Calculated properties

Formula & Space group & Case & Theory & Remark & Magnetic moment per atom [μB/atom] & expt. \\
\hline
KGdTe2 & R-3m & +0.8% uniaxial strain along [0001] & PBEsol & - & 1.75 & - \\
Fe4AlGaB4 & C2/m & - & HSE06 & - & 0.66 & - \\
Rb2VF4 & I4/mmm & +1% biaxial strain parallel to (001), zero out-of-plane strain & WC & - & 0.00 & - \\
FrFeF6 & R-3m & - & r2SCAN+SOC & - & 0.37 & - \\
MgCr2SnO6 & R3 & - & HSE06 & - & 0.60 & - \\
Ti2V3CN4 & P-6m2 & in the unit cell of Ti2Nb3CN4 & MS-PBEl & - & 0.13 & - \\
FeIr2Cd3 & P4/mmm & in the unit cell of FeIr2Al3 & BLYP & - & 0.40 & - \\
MnPd5 & P4/mmm & - & r²SCAN & not the ground state & 0.63 & - \\
MnRh2Al3 & P4/mmm & under biaxial strain of +3% in the (110) plane & r2SCAN+SOC & - & 0.47 & - \\
D019 WCo3 & P6_3/mmc & under biaxial strain of -3% in the (10-10) plane & PBEsol+SOC & - & 0.16 & - \\
Y2LuCrO & P4/mmm & at 15 gigapascals & PBEsol & - & 0.57 & - \\
MgPt2Ni & Cmmm & - & PBEsol & - & 0.01 & - \\
Au2CrO2 & P-3m1 & in the unit cell of Ag2CrO2 & r2SCAN+rVV10 & - & 0.54 & - \\
MnSnAl & P42/mmc & - & AM05 & - & 0.48 & - \\
BaCo2F6 & P-31m & uniaxially strained by +2.4% along [11-20] & AM05+U & - & 0.67 & - \\
Co2NiAl & P4/mmm & - & HSE06 & - & 0.85 & - \\
HfPd2Mn & I4/mmm & - & PBEsol & - & 0.86 & - \\
Na2Rh & Fm-3m & at 2 gigapascals & TASK & doubtful: the run may have ended in a false, metastable or unconverged electronic or spin state & 0.00 & - \\
Y2NiAuC & P4/mmm & on the lattice of Y2NiCuC & HSE06 & - & 0.12 & - \\
CrCl3 & R-3c & in the unit cell of MoCl3 & LDA & - & 0.00 & unstrained CrCl3 (rhombohedral low-temperature phase, R-3): saturation moment per atom 0.75 μB (in a saturating field, 2 K, magnetization) \\
PdRhCo3 & Cmmm & - & BEEF-vdW & - & 1.25 & - \\
Ca2Co2O5 & Ima2 & - & HSEsol & not the ground state & 0.67 & - \\
Ni3AgN & Pm-3m & under biaxial strain of -3% in the (001) plane & PBEsol & - & 0.00 & - \\
MnCo5P & P4/mmm & - & AM05 & - & 0.28 & - \\
FrRuF6 & R-3m & - & HSE06 & - & 0.38 & - \\
Ti5Co & P4/mmm & - & HSE06 & - & 0.00 & - \\
Heusler Co2MnGa & Fm-3m & - & rev-vdW-DF2 & - & 1.02 & saturation moment per atom 1.035 μB (5 K, magnetometry) \\
Au2RuBr6 & R-3 & on the lattice of Ag2RuBr6 & PBEsol & - & 0.08 & - \\
FeCu3 & P4/mmm & - & TM & - & 0.00 & - \\
ZrVRu2 & P4/mmm & on the lattice of ZrTaRu2 & LDA & doubtful & 0.00 & - \\
IrCo2AlGa2 & I4mm & - & HSE06 & - & 0.35 & - \\
MnRuCoAl & F-43m & - & WC & - & 0.75 & - \\